First-principles data

At the MACE-MPA-0 (machine-learned potential) level, Co7Ge6Zr4 in Im-3m (+3% uniaxial strain along [001]) shows an energy relative to the unstrained cell of 8.284 meV/atom and a uniaxial stress, positive in tension of 6.031 GPa.

According to MACE-MPA-0 (machine-learned potential), GeSi3 in P-4m2 (+3% biaxial strain in the (100) plane) has a lowest optical phonon at the zone centre (negative if imaginary) of 138.8 cm⁻¹.

At the PET-MAD-S 1.6 (machine-learned potential) level, Ti8Si5Ge3 in P2/m shows a shear modulus (Hill average) of 35.71 GPa and a Young's modulus (Hill average) of 97.74 GPa.

According to r2SCAN+D3(BJ), BrCs2F in R-3m (on the lattice of Cs2FCl) has a computed band gap of 5.16 eV.

At the PBE level, Cs2RbF3 in I4/mmm shows a computed smallest direct gap of 5.395 eV.

According to PBE+D4, wurtzite GaP in P6_3mc (-1.5% biaxial strain in the (0001) plane, other dimensions held) has a hole mass (harmonic mean over directions) of 0.279 m_e, an energy relative to the unstrained cell of 6.658 meV/atom and a mean in-plane stress, positive in tension of -3.474 GPa. When unstrained GaP (F-43m) is measured, the hole mass is 0.67 m_e (300 K).

According to r2SCAN, cubic BaFeO3 in Pm-3m (+1% biaxial strain in the (001) plane) has a net moment of 0.80 μB per atom. Experiment gives unstrained BaFeO3 (cubic perovskite, Pm-3m) a saturation moment per atom of 0.7 μB (powder, in a saturating field, magnetisation).

At the PET-OMat-S (machine-learned potential) level, CdSeTeZn in R3m (-2.4% biaxial strain in the (10-10) plane) shows a lowest optical phonon at the zone centre (negative if imaginary) of 34.28 cm⁻¹.